Computed values

Formula & Space group & Case & Functional & Remark & Result & measured \\
\hline
barium strontium titanium oxide BaSr2Ti3O9 & No. 164 & - & r²SCAN & - & formation energy from the elements -3.5 eV/atom & - \\
cesium silver oxide CsAgO & No. 139 & started as I-4m2 & DFT-LDA & - & formation energy from the elements -0.9 eV/atom & - \\
niobium(III) nitride & No. 225 & - & r²SCAN & - & atomic volume 11 A^3/atom & volume 10.52 Å³/atom (diffraction) \\
rubidium hydroxide & No. 63 & +4.5% shear strain between [010] and [001] & GGA-PBE & - & electron effective mass m* 0.48 m₀ & - \\
sodium titanium manganese fluoride Na6TiMn2F18 & No. 164 & - & r²SCAN & - & net magnetization 0.2 Bohr magnetons per atom & - \\
gallium aluminum nitride Ga5AlN6 & No. 146 & - & r²SCAN & - & static relative permittivity 10 & - \\
zinc monoxide & No. 166 & on the lattice of NiO & r²SCAN & - & calculated band gap Eg 2.1 eV & unstrained ZnO (phase not stated): band gap 3.2 eV (near room temperature) \\
ordered VS0.5Se0.5Te & No. 156 & - & rev-vdW-DF2 & - & atomic volume 21 A^3/atom & - \\
Au2ZnSiS4 & I-42m & at 2 GPa & DFT-LDA & - & calculated band gap Eg 0.3 eV & - \\
platinum nickel silicide PtNiSi2 & No. 26 & -2.25% biaxial strain in the (001) plane & r²SCAN & - & DOS(EF) 0.220 states/eV per atom; strain energy Es 14.16 meV per atom; average in-plane stress (tensile positive) -7.374 GPa & - \\
Pd-Fe-Co compound PdFeCo & No. 107 & - & GGA-PBE & doubtful & unit-cell edge length a 2.898 Å; c 9.284 Å; mean Pd-site bond distance (CN = 12) 2.742 Å & - \\
thallium arsenic selenide & No. 160 & on the lattice of Tl3AsS3 & HSEsol & - & calculated band gap Eg 0.8 eV & unstrained Tl3AsSe3 (R3m): band gap 1.3 eV \\
Sc2GaN3 & P-3m1 & - & HSEsol & - & calculated band gap Eg 1.8 eV & - \\
molybdenum rhenium sulfide MoReS4 & No. 187 & - & PBE+D3(BJ) & - & crystallographic density Dx 6.698 g/cm3; avg. NN distance rNN 2.398 Å; unit-cell edge length a 3.138 Å; c 11.93 Å; mean Mo-site bond distance (CN = 6) 2.399 Å & - \\
Zr6HfCN6 & No. 8 & -0.75% biaxial strain in the (100) plane & DFT-LDA & - & calculated band gap Eg 0.0 eV & - \\
HfNbO4 & C2/m & - & LAK & - & electron effective mass m* 1.54 m₀ & - \\
Pd-Ag-Cd-In compound PdAg4Cd2In & No. 166 & - & MACE-MPA-0 (machine-learned potential) & - & minimum optical phonon frequency ω_min at the Γ point (imaginary modes negative) 43.25 cm⁻¹ & - \\
Nb-Cu compound NbCu & No. 166 & - & rSCAN & - & DOS within ~0.2 eV of EF 0.835 states/eV per atom; mean carrier speed at the Fermi energy 5.616 10⁵ m/s & - \\
ordered MgSe0.25Te0.75 & No. 156 & +0.75% biaxial strain in the (0001) plane & HSE06@PBE & - & calculated band gap Eg 2.7 eV & - \\
ordered Ta0.625Nb0.375C & No. 166 & - & r²SCAN & - & formation energy from the elements -0.7 eV/atom & - \\
strontium ruthenium tantalum oxide Sr2RuTaO6 & No. 123 & - & SevenNet-l3i5 (machine-learned potential) & - & B0 172 GPa & - \\
ordered Ge0.2Si0.8C & No. 160 & - & GFN1-xTB (tight binding) & - & hole conductivity effective mass (directional harmonic mean) 1.042 m₀; G_VRH 129.9 GPa; modulus of elasticity (Hill average) 319.3 GPa; single-crystal elastic constant C11 384.8 GPa; single-crystal elastic constant C12 120.2 GPa & - \\
NbAsI & No. 8 & -1.5% uniaxial strain along [100] & GGA-PBE & - & calculated band gap Eg 0.0 eV & - \\
cadmium gallium tin oxide Cd3Ga2SnO8 & No. 8 & - & r2SCAN+rVV10 & - & calculated Eg (direct) 1.057 eV & - \\